Crystal & Space group & lab value & Method & Volume [Å³/atom] \\
\hline
Ca1 Ge1 In1 Pt2 & P4/nmm & - & r2SCAN & 20.2 \\
Co1 Pd1 Y2 & P4/mmm & - & r2SCAN & 20.5 \\
Au1 Ti1 & P4/mmm & Au1 Ti1 (Pm-3m): volume = 17.23 Å³/atom (diffraction) & r2SCAN & 16.9 \\
B2 Ir1 Mo2 & P4/mbm & B2 Ir1 Mo2 (Pnnm): volume = 11.20 Å³/atom (diffraction) & r2SCAN & 11.2 \\
Ba1 In2 & Imma & - & r2SCAN & 32.6 \\
Ag1 Cu6 & I4/mmm & - & r2SCAN & 12.3 \\
Ag1 F6 Mg1 Zn1 & C2/c & - & r2SCAN & 12.5 \\
Ca2 Mo1 O6 Y1 & C2/m & - & r2SCAN+U & 13.2 \\